Calculated properties

Within r²SCAN, the (11-22) surface plane of hexagonal Zr₃O (space group P6₂22) is found to have a vacuum work function of 3.4 eV.
Within r²SCAN, the (102) surface plane of orthorhombic Th₂Se₃ (space group Pnma) is found to have a vacuum work function of 3.8 eV.
Within r²SCAN, the (001) surface plane of tetragonal GdCo₂Ga₂ (space group I4/mmm) is found to have a vacuum work function of 3.0 eV.
The (0001) surface plane of trigonal VTe₂ (space group P-3m1) was studied in r2SCAN+D4, where its vacuum work function equals 5.2 eV. Experiment gives VTe2 (P-3m1) a work function of 4.7 eV (film, 1 layer, (001) face, 300 K, synchrotron photoemission).